Computed values

[hybrid DFT (HSE06)] beta-silver metavanadate [Cm]: theoretical band gap = 2.9 eV
[r²SCAN+U] LiCr2Mo3O12 [P21/c]: theoretical band gap = 1.0 eV
[GW (G0W0 from r²SCAN)] zircon-type LuVO4 [I41/amd]: theoretical band gap = 5.1 eV [lab value: optical gap 3.76 eV (at an unstated temperature, by optical absorption, on a single crystal)]
[hybrid DFT (HSE06)] GaAl2As3 [Cc]: theoretical band gap = 2.1 eV
[hybrid DFT (HSE06)] RhSbS [P213]: theoretical band gap = 1.5 eV
[r²SCAN+U] Y2Cu2O5 [Pna21]: theoretical band gap = 2.1 eV
[hybrid DFT (HSE06)] NaScZrO4 [Pmc21]: theoretical band gap = 5.5 eV
[hybrid DFT (HSE06)] SrAl2Sb2O7 [R-3]: theoretical band gap = 4.5 eV